NH4HPO3F (P-1): theory against experiment

### Volume
| source | value | notes |
|---|---|---|
| r2SCAN+rVV10 | 8.61 Å³/atom | calculated |
| measured | 9.12 Å³/atom | diffraction |